DFT results

TlMnTe2 [I-4m2] / DFT-r2SCAN / maximum local magnetic moment: 4.14 μ_B / magnetisation μ_0M: 0.36 T / Fermi-level spin polarization magnitude: 100 % / energy of the lowest non-ferromagnetic order relative to the ferromagnetic state: 27 meV per magnetic atom
Rb2TcNCl5 [Pnma] / r2SCAN+rVV10 / transport spin polarization for the optimal current direction: 0.0 % / max. AM spin splitting: 0.00 eV / average altermagnetic spin splitting: 0.000 eV / altermagnetic (AM) stabilisation energy ΔE = min(E_non-AM) − min(E_AM): -2.6 meV per magnetic atom
Li2CoFeO4 [I-4m2] / DFT-r2SCAN / formation enthalpy: -1.73 eV per atom
HgF2 [Pnma] / DFT-r2SCAN / formation enthalpy: -1.60 eV per atom [lab value: HgF2 (cubic, Fm-3m): formation enthalpy -422.6 kJ/mol, or -1.46 eV/atom (298 K)]
Sc2GeF8 [Cc] / DFT-HSE06 / theoretical bandgap energy: 5.51 eV
Fe5B2 [Cmmm] / PBEsol+Gutzwiller / m*/m_band (Gutzwiller approximation): 1.30 / Sommerfeld constant per mole of formula units from the Gutzwiller method: 69.6 mJ/(mol K²) / single-component local moment m_rms of the most magnetic site within the Gutzwiller approximation (GA): 1.83 μ_B
full-Heusler Co2MnGe / DFT-r2SCAN / formation enthalpy: -0.27 eV per atom [lab value: formation enthalpy -126.4 kJ/mol (powder, 298 K, high-temperature direct synthesis calorimetry)]
RbMgCuC4 [I-4m2] / DFT-r2SCAN / formation enthalpy: 0.60 eV per atom
Cu2MgSiS4 [Cmcm] / DFT-r2SCAN / net magnetic moment μ: 0.00 Bohr magnetons per atom
Ti4C3N [Pm-3m] / DFT (LDA) / atomic volume: 9.5 Å3/atom
ScTi6Ge [P-6m2] / DFT-r2SCAN / net magnetic moment μ: 0.01 Bohr magnetons per atom
AlCrO3 [R-3] / r2SCAN+rVV10 / density ρ: 4.67 g/cm^3 / E_hull (compound itself excluded from the hull): 17 meV per atom / cohesive energy per atom: 6.12 eV per atom
Lu2HfO5 [Cm] / DFT-r2SCAN / atomic volume: 12.8 Å3/atom
Pd3Zn4 [P-1] / DFT-r2SCAN / atomic volume: 14.0 Å3/atom
ThFeAsN [P4/nmm], transition: Néel / PBE linear response, mean field / T_N^MFA (linear response): 445 K
Rb2S2 [Immm] / r2SCAN+rVV10 / atomic volume: 36.4 Å3/atom [lab value: Rb2S2 (R-3m): volume 39.38 Å³/atom (diffraction)]
MnO [Pmmn], transition: Néel / r2SCAN+U fit to orders, Monte Carlo / Néel point from a spin-model fit to magnetic orders: 201 K [lab value: MnO (rock-salt, Fm-3m): Néel temperature 116 K (neutron diffraction)]
BaPb2TeO8 [C2/m] / DFT-r2SCAN / atomic volume: 17.0 Å3/atom
Zr2CCl2 [R-3m] / r2SCAN+rVV10 / density ρ: 4.81 g/cm^3 / E_hull (compound itself excluded from the hull): -128 meV per atom / cohesive energy per atom: 6.25 eV per atom / DOS at E_F: 0.28 per eV per atom
ScMgPt2 [Fm-3m] / the RPA on formation and cohesion (on PBEsol's orbitals) / ΔE_f^RPA: -1.08 eV per atom
1144-type CsCaFe4As4 / DFT-r2SCAN / formation enthalpy: -0.47 eV per atom
Nb4Co4Si7 [I4/mmm] / DFT-r2SCAN / formation enthalpy: -0.64 eV per atom
C2H2NI [C2/m] / DFT-HSE06 / theoretical bandgap energy: 3.38 eV
Li2O [P-62m] / DFT-HSE06 / theoretical bandgap energy: 7.02 eV [lab value: Li2O (Fm-3m): optical gap 6.6 eV (optical absorption)]